Simulation summary

r2SCAN run on IrNi5 [#189] finished: magnetic moment per atom = 0.77 Bohr magnetons per atom
r2SCAN run on Hf4Fe4Ir2Rh2AlIn3 [#42] finished: density of electronic states g(E) within roughly 0.4 eV on either side of the Fermi level = 0.280 states/eV per atom
r2SCAN+D3(BJ) run on dimorphite (As4S3) [Pnma], at 1.5 GPa finished: V/N = 23.9 Å³ per atom [observed: As4S3 (Pnma) at ambient pressure: volume 26.28 Å³/atom (diffraction)]
PBEsol run on GdZn5 [#191] finished: density of electronic states g(E) within roughly 0.2 eV on either side of the Fermi level = 0.404 states/eV per atom, spin polarization near EF = -7.46 %, highest spin moment of any atom = 6.801 μ_B
BEEF-vdW run on SnPtSSe3 [#6] finished: minimum optical phonon frequency ω_min at the Γ point (imaginary modes negative) = 80.83 cm⁻¹
PET-MAD-S 1.6+D3(BJ) (machine-learned potential) run on Sn9Ge3Si8 [#5], under uniaxial strain of +1% in the [001] direction finished: V/N = 26.6 Å³ per atom
PBEsol run on RbCoBiCl6 [P312], spins ferromagnetic finished: magnetic moment per atom = 0.33 Bohr magnetons per atom
PBEsol run on beta-Li3TaO4 [C2/c], -1% uniaxial strain along [001] (remark: doubtful) finished: hole conductivity effective mass (directional harmonic mean) = 1.769 m_e
PBEsol+SOC run on RuPt6Ni [#123] finished: magnetic moment per atom = 0.07 Bohr magnetons per atom
Stillinger-Weber (force field) run on Hg7Se5Te2 [R3m], +0.75% biaxial strain in the (0001) plane finished: strain energy Es = 0.799 meV/atom, mean in-plane stress (negative in compression) = 0.593 GPa
HSE06 run on BeZnHg3Te5 [Pm], -3% biaxial strain in the (001) plane, other dimensions held finished: nearest-neighbor distance averaged over all atoms = 2.610 Å, minimum distance from Hg to its nearest neighbors = 2.745 Å, longest Hg–neighbour distance in the first coordination sphere = 2.777 Å
r2SCAN+rVV10 run on Sr4In2Zn6Sn3Ge5 [#42], -0.75% isotropic strain within the (001) plane finished: computed band-gap energy = 0.00 eV
PBEsol run on YbRuO3 [#62] (remark: doubtful) finished: density of electronic states g(E) within roughly 0.4 eV on either side of the Fermi level = 1.935 states/eV per atom, spin polarization near EF = -58.74 %
r2SCAN run on NbTa5Mo6 [#71], at 6 GPa finished: longest Nb–neighbour distance in the first coordination sphere = 2.760 Å, change in cell volume = -2.396 %
MS0 run on Cs2CdSe2 [#72] (remark: doubtful: it includes the strain energy of another functional's geometry) finished: ΔEf = -1.11 eV/atom
PET-OMAD-S (machine-learned potential) run on PbHgSSe [#10] finished: V/N = 24.2 Å³ per atom
AFQMC run on C3H12AlN [#160] finished: cohesive energy = 3.631 eV/atom
SevenNet-l3i5 (machine-learned potential) run on IrRu6 [#166] finished: Voigt–Reuss–Hill shear modulus = 101.9 GPa, Young's modulus E in the Hill approximation = 277.5 GPa, elastic constant C11 = 501.4 GPa, elastic constant C12 = 269.2 GPa, elastic constant C13 = 233.8 GPa, elastic constant C33 = 529.0 GPa
DD-r2SCANH run on Mg2PbZnS4 [#6] finished: computed band-gap energy = 2.20 eV
r2SCAN run on SrCrF6 [#166] finished: highest spin moment of any atom = 2.028 μ_B
MS-PBEl run on NbRuCoTi [#216] (remark: not the ground state) finished: magnetic moment per atom = 0.44 Bohr magnetons per atom
r2SCANh run on BeAg2SnTe3S [#1] finished: strong optical absorption onset E_onset at 10 μm⁻¹ = 1.994 eV, spectral reflectance at 589 nm = 37.94 %, refractive index n (λ = 589 nm) = 4.013, 589 nm extinction coefficient = 0.859, refractive index n (λ = 193 nm) = 2.018, 193 nm extinction coefficient = 2.121
PET-OMat-S (machine-learned potential) run on Ti3Ir3Ge2Si [#189] finished: minimum optical phonon frequency ω_min at the Γ point (imaginary modes negative) = -44.13 cm⁻¹
rev-vdW-DF2 run on GaAlSe3 [#36], +2% strain along [001], no Poisson relaxation finished: me* = 0.12 m_e